DFT results

DFT (r2SCAN) run on HfZrN2O (Cm), +4.5% biaxial strain in the (010) plane, other dimensions held finished: effective mass of electrons = 2.15 m₀
DFT (PBEsol) run on Cs2SrSiO4 (P-3m1) finished: average DOS within approximately ±0.2 eV of the Fermi level = 0.483 states/eV per atom
HSE06@PBE run on Cs2Pb2I3Br3 (Pmm2) finished: calculated band gap E_g = 1.90 eV [lab value: Cs2Pb2I3Br3 (alloy, Pnma): band gap = 2.17 eV (film, 295 K, optical absorption)]
DFT (PBE) run on GeTi2O6 (C2) finished: bulk modulus K = 14 GPa
MACE-MPA-0+D3(BJ) (machine-learned potential) run on MgGeN2 (P3m1), (0001) plane strained biaxially by -2.25%, remaining dimensions unchanged (remark: without LO-TO splitting) finished: maximum zone-center phonon frequency (no LO-TO splitting) = 837 1/cm
DFT (PBEsol) run on Y2TiAlO6 (Fm-3m) (remark: doubtful: it includes the strain energy of another functional's geometry) finished: heat of formation = -3.18 eV per atom
DFT (PBEsol) run on Sc2AlAs3 (P-6m2) finished: ρ = 4.794 g/cc, mean nearest-neighbour (NN) spacing = 2.693 Å, a-axis lattice constant = 3.782 Å, unit cell dimension c = 9.555 Å, average of the 6 shortest interatomic distances from the As site = 2.703 Å
MACE-MPA-0 (machine-learned potential) run on Ti2MoN3 (Immm) finished: bulk modulus K = 291 GPa
PBE+D3(BJ)-ATM run on Cu3NbSe3S (R3m), +2% (11-20) biaxial strain finished: hole conductivity effective mass (directional harmonic mean) = 0.601 m₀, strain energy per atom = 4.236 meV/atom, mean in-plane stress σ_∥ (positive = tensile) = 1.550 GPa
hybrid DFT (HSE06) run on BaSrW2O8 (I-4), +0.75% (001) biaxial strain finished: calculated band gap E_g = 5.91 eV
WC run on Ru2CoPtAl4 (P4/mmm) (remark: doubtful: it includes the strain energy of another functional's geometry) finished: heat of formation = -0.74 eV per atom
SevenNet-0 (machine-learned potential) run on TiRu2Al (P4/mmm) finished: lowest zone-centre optic mode frequency (negative when imaginary) = 102.5 1/cm
TPSS run on A15 V3Au (Pm-3n) (remark: doubtful: it includes the strain energy of another functional's geometry) finished: heat of formation = -0.04 eV per atom
DFT (PBEsol) run on wurtzite AlN (P63mc), at p = 10 GPa finished: volume change = -4.448 %
DFT (PBE) run on CoAl (P213) finished: cell volume per atom = 12.1 A^3/atom
CHGNet 0.3.0 (machine-learned potential) run on Ti5Al2C3 MAX phase, uniaxial strain ε = -1% along [1-100] finished: strain energy per atom = 0.529 meV/atom, σ_uniaxial (tensile > 0) = -1.327 GPa